First-principles data

crystal, symmetry, system, theory, remark, atomic volume [Å³ per atom], experimental value
orthorhombic Pt2MoSi3, No. 26, "ε_[001] = -1%, uniaxial", GGA-PBEsol, -, 14, "unstrained Pt2MoSi3 (Pmc21): volume = 14.57 Å³/atom (293 K, diffraction)"
cubic SnGe, No. 216, -, r²SCAN, -, 29, -
orthorhombic MnNbB4, No. 47, -, GGA-PBEsol, -, 8, -
cubic Ag3Ge, No. 221, -, GGA-PBE, -, 18, -
K2PtH4, I4/mmm, -2.4% uniaxial strain along [100], GGA-PBEsol, -, 18, -
trigonal Si2SnGe, No. 157, -3% biaxial strain parallel to (0001), r²SCAN, -, 23, -
Ba2CaTi3O9, Amm2, -1.5% biaxial strain in the (001) plane, rigid-ion Morse (force field), doubtful, 12, -
cubic Hg2O, No. 224, -, r²SCAN, -, 23, -
R8 Si, No. 148, pressurized to 5 GPa, LDA, -, 17, Si (Fd-3m) at ambient pressure: volume = 20.02 Å³/atom (diffraction)
tetragonal Fe3Rb3Cs2O6, No. 122, -, PBE+U, -, 22, -
RbCoZn3F9, P1, -, PBE+U, -, 19, -
tetragonal SiO2, No. 119, -0.75% biaxial strain parallel to (100), GGA-PBEsol, -, 21, unstrained SiO2 (P3121): volume = 12.56 Å³/atom (diffraction)
CsCl-type MgRh, Pm-3m, -, r²SCAN, -, 15, volume = 14.88 Å³/atom (diffraction)
RuAs4, P-1, -, PET-OMAD-S (machine-learned potential), -, 19, -
orthorhombic B6N5P, No. 38, -, GFN1-xTB (tight binding), -, 10, -
rhombohedral Sn2Si3C4Ge, No. 160, +1% biaxial strain parallel to (0001), LDA, -, 14, -
orthorhombic PdPtNi2, No. 47, -, EAM (force field), -, 13, -
hexagonal Ru3Mo, No. 187, -, PET-OMat-S (machine-learned potential), -, 14, -
trigonal MnAs2O6, No. 162, "ε_[11-20] = -2.4%, uniaxial", GGA-PBE, -, 11, -
rhombohedral In3Ge2, No. 166, -, rVV10, -, 25, -
orthorhombic ZrHfO4, No. 65, -, GGA-PBEsol, -, 13, -
Eu2Sc2Ni7Ge2, Pbam, -, PBE+U, -, 16, -
monoclinic Pd4CaSrAs4, No. 12, -, GGA-PBE, -, 20, -
hexagonal Ca2SSe, No. 187, -, GGA-PBE, -, 31, -